formula & symmetry & functional & average volume per atom [A^3/atom] & expt. \\
\hline
Cs3Fe3(BO3)4 & P-43m & r2SCAN+U & 20 & - \\
NaCu(SO4)F & C2/c & r2SCAN meta-GGA & 12 & - \\
Fe3MoO6 & R3 & r2SCAN+U & 11 & - \\
S$_2$SrZn & Pmn2$_1$, No. 31 & r2SCAN meta-GGA & 24 & - \\
Ge$_2$La$_2$N$_5$V & C2/c, No. 15 & r2SCAN meta-GGA & 16 & - \\
O$_{10}$Rh$_3$V$_2$ & P2$_1$/c, No. 14 & r2SCAN+rVV10 & 13 & - \\
FeNi$_2$Re & C2/m, No. 12 & r2SCAN meta-GGA & 12 & - \\
Bi$_5$Ca$_3$LaMn & P4mm, No. 99 & r2SCAN meta-GGA & 31 & - \\
LiCuMnGeO4 & I-4 & r2SCAN+U & 12 & - \\
CP$_2$Sr$_2$Y$_2$ & C2/m, No. 12 & r2SCAN meta-GGA & 28 & - \\
NTa$_2$Zn$_4$ & P6$_3$/mmc, No. 194 & r2SCAN meta-GGA & 14 & - \\
rutile magnesium fluoride & - & r2SCAN meta-GGA & 11 & volume = 10.87 Å³/atom (diffraction) \\
CoCrLuSi$_2$ & P4/nmm, No. 129 & r2SCAN meta-GGA & 15 & - \\
BeMgO$_3$Zn & Cc, No. 9 & r2SCAN meta-GGA & 10 & - \\
InWO3 & P21/c & r2SCAN meta-GGA & 15 & - \\
O$_7$Ru$_2$Si & P2$_1$, No. 4 & r2SCAN+rVV10 & 12 & - \\